Computed values

Nb3Cr [P4/mmm, #123] by r2SCAN-L → mean atomic volume 16.4 Å³ per atom
AlBiS [C2/m, #12] by rev-vdW-DF2 → mean atomic volume 27.1 Å³ per atom
CsBiCl6 [R-3m, #166] by r2SCAN meta-GGA → mean atomic volume 34.7 Å³ per atom
wadsleyite-type zinc silicate, -3% isotropic strain within the (001) plane by PET-OMAD-S (machine-learned potential) → mean atomic volume 9.7 Å³ per atom; vs experiment: unstrained Zn2SiO4 (Imma): volume 9.90 Å³/atom (diffraction)